First-principles data

cubic AuNb3 (Pm-3n) was studied in r2SCANh, where its length of lattice vector a equals 5.214 Å. As measured, AuNb3 (Pm-3n) has a = 5.198 Å (diffraction).
scheelite lithium gadolinium fluoride was studied in revPBE, where its spin moment at the Gd site equals 6.84 μ_B.
Within vdW-DF3-opt2, L21 Ni2SnTi is found to have a total magnetic moment per atom of 0.00 μB/atom.
beta-MnS (F-43m) was studied in HSEsol, where its computed band-gap energy equals 3.28 eV.
hexagonal close-packed lutetium was studied in PBEsol, where its atomic volume equals 27.5 Å³/atom. In the lab, Lu (P63/mmc) shows a volume of 29.50 Å³/atom (diffraction).
hexagonal bismuth tellurochloride (P63mc) was studied in optB86b-vdW, where its formation energy equals -0.67 eV/atom. When it is measured, the formation enthalpy is -165 kJ/mol (give or take 0.023, at 298 K, from vapour pressures).
trigonal bismuth telluroiodide (P3m1) (geometry: r2SCAN-rVV10) was studied in HSE06, where its computed band-gap energy equals 1.70 eV. Experimentally, BiTeI (P3m1) has a band gap of 0.38 eV (trigonal layered ambient-pressure phase).
Within r2SCANh, B4C (Cm) (on the r2SCAN structure) is found to have a computed band-gap energy of 3.80 eV. When B4C (R-3m) is measured, the band gap is 2.09 eV (optical measurements).
Within optB86b-vdW, spinel CdCr2S4 (Fd-3m) is found to have a total magnetic moment per atom of 0.86 μB/atom. Measurements on it find a saturation moment per atom of 0.8286 μB (single crystal, 4.5 K, SQUID magnetometry at 1 T).
Within LAK, EuPd2Si2 (I4/mmm) (remark: in its own antiferromagnetic order) is found to have a total magnetic moment per atom of 0.00 μB/atom.
NaCl-type samarium monosulfide (explicit 4f valence electrons) was studied in RPBE, where its C11 equals 118 GPa, its C13 equals 12.0 GPa, its C33 equals 118 GPa, its C44 equals 28.1 GPa and its C66 equals 28.1 GPa. Experimentally, SmS (Fm-3m) has a C11 of 120 GPa (cubic) and a C44 of 25 GPa (cubic).
tetragonal BaNd2O5Zn (I4/mcm) was studied in r2SCAN (remark: of the electrons alone, at long wavelengths), where its optical refractive index equals 2.10 and its birefringence Δn equals 0.0241.
cubic Ba4NaO12Sb3 (Im-3m) was studied in r2SCAN (remark: of the electrons alone, at long wavelengths), where its optical refractive index equals 1.99.
trigonal Ni31Si12 (P321) was studied in BLYP, where its isotropic shear modulus equals 48.2 GPa, its isotropic Young's modulus equals 131 GPa, its isotropic transverse contraction ratio equals 0.365, its C11 equals 234 GPa, its C12 equals 138 GPa and its C13 equals 126 GPa. Experimentally, Ni31Si12 (P321) has a Young's modulus of 177 GPa (average for polycrystalline thin film).
Within PBE+D3, half-Heusler hafnium nickel tin is found to have a C33 of 258 GPa, a C44 of 78.0 GPa and a C66 of 78.0 GPa.
zinc-blende GaN (F-43m) was studied in PBE, where its TO phonon frequency at Γ equals 517 1/cm. Experiment gives GaN (F-43m) a zone-centre TO phonon of 552 cm⁻¹ (cubic, 298 K, Raman scattering).
Within revPBE, CsErZnTe3 (Cmcm) (remark: 4f levels left out) is found to have a computed band-gap energy of 1.51 eV. Experiment gives CsErZnTe3 (Cmcm) a band gap of 2.12 eV (approximate value).
braunite (Mn7O12Si) was studied in r2SCAN+rVV10, where its isotropic shear modulus equals 71.4 GPa, its isotropic Young's modulus equals 191 GPa, its isotropic transverse contraction ratio equals 0.336, its C11 equals 284 GPa, its C12 equals 139 GPa and its C13 equals 145 GPa.
Within rev-vdW-DF2, tetragonal cadmium arsenide (I41/acd) is found to have a length of lattice vector a of 12.744 Å and a cell parameter along the c axis of 25.743 Å. As measured, it has a = 12.67, c = 25.48 Å (α, body-centered tetragonal, single crystal, X-ray Weissenberg photographs).
γ′-Ni3Al (Pm-3m) was studied in HSEsol, where its isotropic shear modulus equals 98.3 GPa, its isotropic Young's modulus equals 253 GPa, its isotropic transverse contraction ratio equals 0.287, its C11 equals 266 GPa, its C12 equals 165 GPa and its C13 equals 165 GPa. Measurements on it find a shear modulus of 77.8 GPa (L1_2), a Young's modulus of 200 GPa, a Poisson's ratio of 0.305 (polycrystal, 298 K), a C11 of 224 GPa (single crystal) and a C12 of 148.6 GPa (cubic, single crystal).
chalcopyrite silver gallium telluride was studied in B3LYP, where its formation energy equals -0.44 eV/atom. Measurements on it find a formation enthalpy of -140.2 kJ/mol.
zinc blende ZnS was studied in PBEsol, where its length of lattice vector a equals 5.356 Å. Measurements on it find a = 5.41 Å (quoted from Landolt-Börnstein).
tetragonal CeRu2Si2 (I4/mmm) was studied in SCAN, where its total magnetic moment per atom equals 0.20 μB/atom.
Within r2SCAN+D4, monoclinic Bi7F11O5 (C2) is found to have a length of lattice vector a of 13.498 Å, a unit-cell parameter b of 5.501 Å, a cell parameter along the c axis of 9.152 Å and a beta of 95.69 degrees. In the lab, it shows a = 13.524, b = 5.529, c = 9.189 Å (293 K, powder X-ray diffraction, on the paper's own axes).
Within optB88-vdW, C16 NiZr2 (I4/mcm) is found to have a compression modulus of 123 GPa. In experiments on NiZr2 (I4/mcm), the bulk modulus is 119 GPa (CuAl2 type (C16), extrapolated to 0 K).
cubic Co2FeSi (Fm-3m) was studied in r2SCAN, where its spin moment at the Co site equals 1.54 μ_B and its spin moment at the Fe site equals 3.10 μ_B. In experiments on it, the ordered moment is 1.2 μB (L2_1 full Heusler, for Co, 300 K, XMCD at L2) and the ordered moment is 2.6 μB (L2_1 full Heusler, for Fe, 300 K, XMCD at L2).
Within HSEsol, fergusonite LaNbO4 (C2/c) is found to have a length of lattice vector a of 7.220 Å, a unit-cell parameter b of 11.373 Å, a cell parameter along the c axis of 5.129 Å and a beta of 130.08 degrees. Experiment gives it a = 7.358, b = 11.538, c = 5.213 Å (single crystal, single-crystal X-ray diffraction, on the paper's own axes).
Within PBE, cubic uranium nitride (Fm-3m) is found to have an atomic volume of 14.4 Å³/atom. In the lab, it shows a volume of 14.62 Å³/atom (diffraction).
Within r2SCAN0, beta-ferrous sulfate is found to have a spin moment at the Fe site of 3.47 μ_B. As measured, FeSO4 (CrVO4 type, Cmcm) has an ordered moment of 4.1 μB (for Fe).
Within revTPSS, α-boron suboxide is found to have an atomic volume of 7.3 Å³/atom. In the lab, it shows a volume of 7.34 Å³/atom (diffraction).
Within rVV10, α-alumina is found to have an isotropic shear modulus of 143 GPa, an isotropic Young's modulus of 356 GPa, an isotropic transverse contraction ratio of 0.241, a C11 of 446 GPa, a C12 of 148 GPa and a C13 of 106 GPa. When it is measured, the shear modulus is 159 GPa (α (corundum), ceramic, 99.9% pure), the Young's modulus is 380 GPa (FP fiber), the Poisson's ratio is 0.25 (dense ceramic), the C11 is 497 GPa (trigonal, single crystal, 298 K, adiabatic), the C12 is 163.97 GPa (trigonal, single crystal, 300 K) and the C13 is 112.2 GPa (trigonal, single crystal, 300 K).
rhombohedral vanadium(III) chloride (R-3) was studied in BEEF-vdW, where its length of lattice vector a equals 6.264 Å and its cell parameter along the c axis equals 18.218 Å. In experiments on it, a = 6.01, c = 17.34 Å (single crystal).